SnFI (Pnma); rVV10; atomic volume 27.0 Å³/atom
YSc2In2N5 (I4/mmm); PBEsol; ΔH$_f$ -1.10 eV per atom
tetragonal Fe$_2$Rh$_8$Zn$_2$SnPb$_3$ (#139), +1.6% uniaxial deformation along [001]; HSE06; calculated electronic band gap 0.00 eV
orthorhombic Ba-Ir-In compound BaIrIn$_2$ (#63), (001) biaxial strain, ε = -1%; SevenNet-0 (machine-learned potential); atomic volume 26.8 Å³/atom; vs experiment: unstrained BaIrIn2 (Cmcm): volume = 25.71 Å³/atom (diffraction)
rhombohedral CsBrF$_6$ (#166), keeping the CsClF$_6$ lattice; HSE06+BSE; E$_B$ of the lowest-lying direct exciton 2.788 eV; energy of the first bright exciton 2.532 eV; strong optical absorption onset E$_{onset}$ at 10 μm⁻¹ 3.143 eV
tetragonal Zr-Sc-Cu compound ZrScCu (#129); SevenNet-l3i5 (machine-learned potential); elastic stiffness coefficient c$_{44}$ 36.60 GPa; VRH Poisson's ratio 0.331; longitudinal acoustic velocity (polycrystalline average) 4.589 km/s; aggregate shear-wave velocity V$_S$ 2.304 km/s; Θ$_D$ (elastic) 285.7 K
triclinic Ge$_4$H$_6$Cl$_{10}$Si$_4$ (#2); r2SCAN+D3(BJ); atomic volume 22.9 Å³/atom
orthorhombic La-Ir-Ga compound LaIrGa$_2$ (#63); HSE06; density of electronic states g(E) within roughly 0.2 eV on either side of the Fermi level 0.491 states/eV per atom
orthorhombic Y-Pt-Sn compound Y$_3$Pt$_3$Sn (#63); HSE06; density of electronic states g(E) within roughly 0.4 eV on either side of the Fermi level 0.503 states/eV per atom
fcc Ar (Fm-3m), at 3 GPa; HSE06+D3; calculated electronic band gap 10.74 eV; vs experiment: Ar (Fm-3m) at ambient pressure: band gap = 14.2 eV (exciton series limit in absorption and reflection)
trigonal Nb-V-Mo compound Nb$_4$V$_2$Mo$_3$ (#164), (0001) biaxial strain, ε = -1%; r2SCAN; ε$_{zz}$ (z normal to the (0001) plane) 1.441 %
monoclinic MgHg$_2$S$_2$Se (#5); rev-vdW-DF2; atomic volume 23.5 Å³/atom
trigonal cesium lithium mercury fluoride (CsLiHgF$_6$) (#163); r2SCAN; calculated density 4.510 g/cc; average nearest-neighbor distance 2.128 angstrom; a-axis length 5.422 angstrom; unit cell dimension c 13.14 angstrom
rhombohedral Ag-Co-Al compound Ag$_3$Co$_3$Al (#160); PBEsol; ΔH$_f$ 0.21 eV per atom
rhombohedral Zr$_3$TaC$_2$N$_2$ (#166); BEEF-vdW (remark: doubtful: it includes the strain energy of another functional's geometry); ΔH$_f$ -1.27 eV per atom
monoclinic molybdenum tantalum selenide (MoTa$_2$Se$_4$) (#12); PET-OMat-S (machine-learned potential); lowest optical-branch frequency at the BZ center (negative for an imaginary mode) 82.87 cm⁻¹
HfZrTi2Nb4Ge4 (Amm2), at 4 GPa; vdW-DF2; calculated electronic band gap 0.00 eV
rhombohedral Ag-Zn-In compound AgZnIn$_2$ (#166), (0001) biaxial strain, ε = +2.4%; HSE06; atomic volume 21.7 Å³/atom
monoclinic lead zinc sulfide (Pb$_3$Zn$_4$S$_7$) (#8); r2SCAN; calculated direct gap E$_g$,dir 1.454 eV
C4H12Cl2PtS2 (P21/c); HSE06+D3; distance from carbon to the closest atom in its first coordination shell 1.087 angstrom; longest C bond length in the first coordination shell 1.090 angstrom
monoclinic Sn$_2$S$_3$Se (#12), (001) in-plane biaxial strain of +2%, no out-of-plane cell relaxation; rev-vdW-DF2 (remark: doubtful); electron effective mass 0.42 m_e
trigonal scandium carbide (Sc$_6$C) (#162); LDA; atomic volume 20.5 Å³/atom
monoclinic Pt-Cu-Al compound Pt$_2$CuAl (#10), +1% uniaxial deformation along [001]; r2SCAN; atomic volume 14.2 Å³/atom
monoclinic BaGeAs$_2$O$_8$ (#12); PBEsol; strong optical absorption onset E$_{onset}$ at 10 μm⁻¹ 4.411 eV; reflectance at 589 nm 10.78 %; n at 589 nm 1.978; imaginary refractive index (589 nm) 0.000; n at 193 nm 2.044; imaginary refractive index (193 nm) 0.635
H8TiN2F6 (P-3m1); r2SCAN+D3(BJ); strong optical absorption onset E$_{onset}$ at 10 μm⁻¹ 5.593 eV; reflectance at 589 nm 5.340 %; n at 589 nm 1.601; imaginary refractive index (589 nm) 0.000; n at 193 nm 1.328; imaginary refractive index (193 nm) 1.187
tetragonal Ni-Co-Al compound Ni$_3$Co$_4$Al (#123); SCAN; calculated electronic band gap 0.00 eV
tetragonal Mo-Ir-Rh-Ni compound MoIrRh$_3$Ni$_3$ (#115); HSE06; atomic volume 12.7 Å³/atom
triclinic Ru$_2$As$_2$TeSe (#2), under 4 GPa; r2SCAN; calculated electronic band gap 0.97 eV
B1 YN, +1% uniaxial deformation along [001]; HSE06; calculated density 5.842 g/cc; average nearest-neighbor distance 2.436 angstrom; distance from yttrium to the closest atom in its first coordination shell 2.436 angstrom; longest Y bond length in the first coordination shell 2.465 angstrom; ⟨ε$_⊥$⟩ -0.208 %; vs experiment: unstrained YN (Fm-3m): density = 5.89 g/cm³ (X-ray density)
tetragonal dysprosium tin oxide (DySnO) (#129); HSE12s (remark: not the ground state); total magnetic moment per atom 1.68 μB/atom
cubic calcium selenide (CaSe) (#221); MS-B86bl; atomic volume 24.9 Å³/atom
hexagonal vanadium gold aluminum boride (V$_4$AuAlB$_2$) (#187); r2SCAN; elastic stiffness coefficient c$_{33}$ 309.9 GPa; elastic stiffness coefficient c$_{44}$ 98.00 GPa; VRH Poisson's ratio 0.266; longitudinal acoustic velocity (polycrystalline average) 6.410 km/s; aggregate shear-wave velocity V$_S$ 3.621 km/s; Θ$_D$ (elastic) 514.8 K